First-principles data

Formula; Symmetry; System; Functional; Remark; Result; experimental value
SnZnMgSiO₆; #146; -; MS2; doubtful: it includes the strain energy of another functional's geometry; formation energy per atom -2.12 eV/atom; -
ordered Al₀.₂₅In₀.₇₅N; #215; -; r²SCAN+D4; -; mixing energy relative to InN and AlN in the F4̄3m structure 37.95 meV per atom; -
BiSb₃Te₆; #8; neutral antisite Bi on the Sb sublattice (Bi_Sb) (site 3 of 3), 30-atom supercell, referenced to the pure elements; DFT (PBEsol); -; formation energy E_f -0.22 eV; -
Ga₃AlRb₄O₈; #115; -; SevenNet-0+D3(BJ) (machine-learned potential); -; cell volume per atom 17.9 Å3/atom; -
2H-AlN; -; -; PET-OMAD-S (machine-learned potential); -; cell volume per atom 10.5 Å3/atom; volume 10.43 Å³/atom (diffraction)
ordered AlAs₀.₇₅P₀.₂₅; #215; -; PET-OMat-S (machine-learned potential); -; cell volume per atom 22.8 Å3/atom; -
TlMgH₃; #221; Cd substitutional on Tl (Cd_Tl), 1 out of 8; DFT (PBE); -; "a-axis length 4.017 angstrom; average distance from the dopant site to its 12 nearest neighbors 2.815 angstrom; volumetric strain based on volume per atom -1.624 %"; -
Cd₈SSe₄Te₃; #156; Au substitutional on Cd (Au_Cd) (site 7 of 8), x_Au = 4.17%; DFT (PBE); doubtful: the moment doesn't fit the electron count, so bands are partly filled on this k-mesh; "M_tot per cell 0.529 μ_B; largest local spin magnetic moment μ_spin 0.066 μ_B"; -